Computed values

We ran SG4 on Sc$_2$AgGa in P4/mmm and found that its K$_0$ is 89 GPa.
We ran r2SCAN on Mg$_2$Zn$_4$Se$_5$Te in P3 and found that its density is 4.630 g cm⁻³, its average distance from each atom to its closest neighbor is 2.492 Å, its cell length a is 7.154 Å, its length of lattice vector c is 6.736 Å and its mean interatomic distance between selenium and its 4 nearest neighbouring atoms is 2.500 Å.
We ran PET-OMat-S (machine-learned potential) on trigonal Pb3SSeTe in P3m1 (remark: doubtful: it relaxed to a cell whose proportions differ from the given one's by over 8%) and found that its average volume per atom is 40.2 A^3/atom.
When Hf$_6$Nb$_2$MoIn$_3$ in Cmmm is calculated with HSE06, the average volume per atom is 20.7 A^3/atom.
We ran r2SCAN on Cu2CoSiS4 in Pc (remark: not the ground state; doubtful) and found that its reciprocal of the direction-averaged inverse hole effective mass is 0.767 m_0.
When MoP in P-6m2 is calculated with r2SCAN+rVV10, the average volume per atom is 14.3 A^3/atom. Experiment gives it a volume of 14.35 Å³/atom (diffraction).
When AsPO$_2$F$_6$ in P-1 (under 2 GPa) is calculated with HSE06+D3(BJ), the lowest zone-centre optic mode frequency (negative when imaginary) is 47.53 cm-1.
We ran PBEsol on Al2TeS2 in Cc (remark: doubtful) and found that its ε(0) is 10.1.